Computed values

Q: What does DFT (r2SCAN) give for Sr2BrCl2I (P-6m2)?
A: The formation enthalpy is -2.35 eV atom⁻¹.

Q: What does PET-MAD-S 1.6 (machine-learned potential) give for monoclinic ordered Hf0.125Ti0.875Si (#6)?
A: The formation enthalpy is -0.80 eV atom⁻¹.

Task: estimate the DFT (LDA) result for γ-Fe2SiO4.
Answer: formation enthalpy -1.97 eV atom⁻¹
Experimentally, it has a formation enthalpy of -1472 kJ/mol (298.15 K).

Task: estimate the PW91 result for Mn2NiAg (P4/mmm) (remark: doubtful: it includes the strain energy of another functional's geometry).
Answer: formation enthalpy 0.07 eV atom⁻¹

Q: What does PBE+D3(BJ) give for Hf2ZrS3Se3 (Cm)?
A: The formation enthalpy is -1.51 eV atom⁻¹.

Task: estimate the DFT (PBE) result for orthorhombic W2HfGeO8 (#71) (remark: doubtful: it includes the strain energy of another functional's geometry).
Answer: formation enthalpy -2.12 eV atom⁻¹

Task: estimate the DFT (PBEsol) result for rhombohedral In7P2As5 (#160).
Answer: formation enthalpy -0.19 eV atom⁻¹

Task: estimate the DFT (PBEsol) result for GeSi2N4 (Imma).
Answer: formation enthalpy -0.73 eV atom⁻¹

Q: What does rVV10 give for trigonal SnScGeSbS5 (#156)?
A: The formation enthalpy is -0.86 eV atom⁻¹.

Task: estimate the DFT (PBE) result for trigonal K6SO5 (#157).
Answer: formation enthalpy -1.04 eV atom⁻¹

Task: estimate the DFT (r2SCAN) result for monoclinic Y2CaTe2Se2 (#10) (remark: doubtful: it includes the strain energy of another functional's geometry).
Answer: formation enthalpy -1.98 eV atom⁻¹

Q: What does DFT (PBEsol) give for monoclinic FeNi (#5)?
A: The formation enthalpy is -0.01 eV atom⁻¹.

Task: estimate the DFT (LDA) result for a sheet of monoclinic ordered Sb2Se1.5Te1.5 (#8) (1L).
Answer: formation enthalpy -0.09 eV atom⁻¹

Task: estimate the PET-OMat-S (machine-learned potential) result for monoclinic ordered PtPd3Si0.5Ge3.5 (#8).
Answer: formation enthalpy -0.47 eV atom⁻¹

Q: What does MACE-MPA-0 (machine-learned potential) give for AuGaAl (P4mm)?
A: The formation enthalpy is -0.16 eV atom⁻¹.

Q: What does DFT (LDA) give for a sheet of trigonal ZrTe2 (#164) (1L) (remark: doubtful: it includes the strain energy of another functional's geometry)?
A: The formation enthalpy is -0.80 eV atom⁻¹.

Q: What does PBE+D3(BJ) give for trigonal ordered In0.25Ga0.75Se0.75S0.25 (#156)?
A: The formation enthalpy is -0.55 eV atom⁻¹.

Q: What does DFT (r2SCAN) give for Ba2MoWO8 (I-4)?
A: The formation enthalpy is -2.84 eV atom⁻¹.

Q: What does SevenNet-0 (machine-learned potential) give for hexagonal Hf3Mg2O8 (#186)?
A: The formation enthalpy is -3.24 eV atom⁻¹.

Task: estimate the DFT (PBEsol) result for In2Ga4Al6As3P9 (P1).
Answer: formation enthalpy -0.41 eV atom⁻¹

Task: estimate the PET-OMat-S (machine-learned potential) result for orthorhombic ordered ZnSe0.2Te0.8 (#44).
Answer: formation enthalpy -0.51 eV atom⁻¹

Task: estimate the vdW-DF-C09 result for monoclinic AlNi (#12) (remark: doubtful: it includes the strain energy of another functional's geometry).
Answer: formation enthalpy -0.43 eV atom⁻¹
As measured, AlNi (Pm-3m) has a formation enthalpy of -121 kJ/mol, or -0.629 eV/atom.

Task: estimate the DFT (PBE) result for tetragonal ordered SrHf0.75Zr0.25O3 (#83) (remark: doubtful: it includes the strain energy of another functional's geometry).
Answer: formation enthalpy -3.40 eV atom⁻¹

Task: estimate the revPBE result for tetragonal NbTiCN (#119) (remark: doubtful: it includes the strain energy of another functional's geometry).
Answer: formation enthalpy -1.01 eV atom⁻¹